DFT results

When In5GaNAs5 (Cm) (at 6 GPa) is calculated with r2SCAN meta-GGA, the lattice constant a is 20.83 Å, the unit cell dimension b is 4.023 Å, the lattice constant c is 7.041 Å, the ρ is 6.173 g/cm^3, the mean nearest-neighbour (NN) spacing is 2.369 Å and the distance from indium to the closest atom in its first coordination shell is 2.187 Å.
We ran evGW@r2SCAN on Y₄C₃ (I4̄3d, no. 220) (P = 1.5 GPa) and found that its calculated band-gap energy is 0.87 eV.
We ran GW (G0W0@HSE06) on copper molybdate (Cmcm, no. 63) ([100] axis strained uniaxially by +0.8%) and found that its calculated band-gap energy is 5.10 eV.
When CaPdCuGa₂ (I4̄m2, no. 119) is calculated with HSE06 hybrid DFT (remark: doubtful: it includes the strain energy of another functional's geometry), the formation enthalpy is -0.55 eV per atom.
As measured, InSb (P63mc) has a = 4.571, c = 7.522 Å (nanostructure, X-ray diffraction). As measured, unstrained InSb (cubic, F-43m) has a density of 5.78 g/cm³. We ran r2SCAN meta-GGA on wurtzite indium antimonide (P6₃mc, no. 186) ([0001] axis strained uniaxially by -1.2%) and found that its lattice constant a is 4.636 Å, its lattice constant c is 7.519 Å, its ρ is 5.615 g/cm^3, its mean nearest-neighbour (NN) spacing is 2.830 Å, its distance from indium to the closest atom in its first coordination shell is 2.830 Å and its d_max from In to its first coordination shell is 2.833 Å.
We ran r2SCAN meta-GGA on LuCr₂AlO₆ (R3, no. 146) and found that its C44 is 120.3 GPa, its highest spin moment of any atom is 2.593 μB, its νH is 0.290, its isotropic aggregate VP is 7.389 km s⁻¹, its S-wave velocity of the polycrystalline material is 4.019 km s⁻¹ and its θD^el is 614.6 K.
When VPt2Al4 (R-3m) is calculated with HSE06 hybrid DFT (remark: not the ground state), the formation enthalpy is -1.05 eV per atom.
When ordered In₀.₃₇₅Ga₀.₁₂₅Al₀.₅Sb₀.₁₂₅As₀.₈₇₅ (Pm, no. 6) (under biaxial strain of +2.4% in the (100) plane) is calculated with HSE06 hybrid DFT, the d_max from As to its first coordination shell is 2.661 Å and the out-of-plane strain normal to (100) is -1.921 %.
In the lab, unstrained HfO2 (phase not stated) shows a refractive index of 2.08 (at 600 nm, 298 K). We ran HSE06+BSE on ferroelectric orthorhombic hafnia ([001] axis strained uniaxially by -0.75%) and found that its EB of the lowest-lying direct exciton is 0.586 eV, its lowest bright exciton energy is 5.781 eV and its index of refraction n at a wavelength of 589 nm accounting for electron-hole attraction is 2.246.
When MgCd2Zn3S6 (P3m1) (+1% biaxial strain in the (11-20) plane) is calculated with HSE06 hybrid DFT, the cell volume per atom is 22.4 Å³/atom.
We ran DFT (PBEsol) on CuIn₃As₂S₂ (P4̄m2, no. 115) and found that its formation enthalpy is -0.33 eV per atom.
When Cr₇Se₈ (C2/m, no. 12) is calculated with HSE06 hybrid DFT, the highest spin moment of any atom is 3.716 μB.
As measured, FeCo (Pm-3m) has a volume of 11.66 Å³/atom (diffraction). We ran r2SCAN meta-GGA on FeCo (Pnma, no. 62) and found that its cell volume per atom is 11.5 Å³/atom.
When Y₄AuHg (P4/mmm, no. 123) is calculated with DFT (PBEsol), the cell volume per atom is 26.2 Å³/atom.
When Rh₇Ag (Fm3̄m, no. 225) (under biaxial strain of -2.4% in the (001) plane) is calculated with r2SCAN meta-GGA, the cell volume per atom is 13.8 Å³/atom.
We ran optB88-vdW+SOC on Mg₃Rh₄Ga (P4/mmm, no. 123) (remark: doubtful) and found that its density of states within about 0.2 eV of the Fermi energy is 0.440 states/eV per atom.
We ran r2SCAN+SOC on Pd₅Cu₄ (I4/mmm, no. 139) (under biaxial strain of -1% in the (100) plane) and found that its density of states within about 0.2 eV of the Fermi energy is 0.696 states/eV per atom.
When Ru₄PtNi (Cm, no. 8) (Cm ordered phase, 38% dissimilar pairs) is calculated with optPBE-vdW (remark: doubtful: it includes the strain energy of another functional's geometry), the energy relative to the Amm2 ordering is 8.382 meV atom⁻¹.
When Nb₃Ni₄ (I4/mmm, no. 139) is calculated with vdW-DF-cx, the calculated band-gap energy is 0.00 eV.
When ZrO2 (phase not stated) is measured, the band gap is 5.8 eV (indirect). When zirconium dioxide (Pbca, no. 61) is calculated with HSE06@PBE, the calculated band-gap energy is 5.79 eV.
We ran PBEsol+DMFT on FeCuSi (Cmcm, no. 63) (P = 16 GPa) and found that its largest lasting magnetic moment of any d shell in the paramagnetic regime is 0.635 μB, its highest instantaneous on-site magnetic moment of the d electrons is 1.776 μB and its quasiparticle mass enhancement 1/Z is 1.855.
We ran DFT (PBEsol) on Ce₂Pd₄CuGa₃ (P4̄m2, no. 115) (remark: doubtful) and found that its density of states within about 0.2 eV of the Fermi energy is 1.607 states/eV per atom.
When open-framework Si (Si24) (Cmcm) (+3.38% shear strain between [010] and [100]) is calculated with N12, the strain energy is 3.668 meV atom⁻¹ and the shear stress τ is 1.683 GPa.
When C₆H₁₂AgN₂O₈ (P1̄, no. 2) (P = 2 GPa) is calculated with r2SCAN+D3(BJ), the lattice constant a is 4.534 Å, the unit cell dimension b is 6.226 Å, the lattice constant c is 8.974 Å, the ρ is 2.407 g/cm^3, the mean nearest-neighbour (NN) spacing is 1.157 Å and the distance from hydrogen to the closest atom in its first coordination shell is 0.978 Å.